DFT results

r2SCAN run on stibnite antimony trisulfide, geometry optimized at the r²SCAN+rVV10 level finished: electronic permittivity = 11.2; vs experimental value: electronic permittivity = 7.2 (orthorhombic, in the basal plane)
optB86b-vdW run on W5Si3-type Cr5Si3 finished: energy of formation = -0.28 eV/atom; vs experimental value: formation enthalpy = -270 kJ/mol, or -0.35 eV/atom
LC-ωPBE run on CeWO4Cl (Pc), at the r2SCAN+U geometry finished: calculated band gap = 8.73 eV
r²SCAN, corrected for spin-orbit coupling run on 1T-chromium ditelluride finished: energy of formation = -0.36 eV/atom
BEEF-vdW run on Sr2CaWO6 (P2_1/c) finished: energy of formation = -2.87 eV/atom
MS2 run on monazite-type cerium phosphate finished: energy of formation = -3.08 eV/atom; vs experimental value: formation enthalpy = -1964 kJ/mol (powder, 298 K, oxide melt solution calorimetry)
HSE06 run on CsSbSe2 (P2_1/c), geometry optimized at the r²SCAN+rVV10 level finished: calculated least direct gap = 2.19 eV
SCAN run on cristobalite-type BPO4 (I-4) finished: volume = 10.4 Å³/atom; vs experimental value: volume = 10.38 Å³/atom (diffraction)
LDA run on InVO4 (Cmcm) finished: volume = 13.1 Å³/atom; vs experimental value: volume = 13.53 Å³/atom (diffraction)
HSE06 run on cubic cobalt diselenide finished: volume = 17.7 Å³/atom; vs experimental value: volume = 16.76 Å³/atom (diffraction)
HSEsol run on yttrium indium oxide (P6_3cm) finished: calculated least direct gap = 3.92 eV
DD-r²SCANH with spin-orbit coupling run on cubic potassium tantalate, based on the r2SCAN crystal structure finished: calculated band gap = 4.12 eV; vs experimental value: band gap = 3.42 eV